Computed values

Formula & Symmetry & Case & Method & Remark & Result & experimental value \\
\hline
GaAl2N3 & No. 119 & neutral missing N atom (v_N) (next to 4 Al), 54-atom host supercell & HISS & - & calculated max. energy gap near EF 3.281 eV; calculated occupied-unoccupied gap 0.000 eV; net μ_spin per cell 1 μ_B; largest local magnetic moment (spin contribution) 0.029 μ_B & GaAl2N3 (alloy, P63mc): band gap = 4.87 eV (film, optical transmittance and reflectance) \\
MoWO6 & No. 99 & neutral F interstitial defect (F_i), 32-atom host supercell & HSEsol & doubtful & calculated max. energy gap near EF 1.277 eV & - \\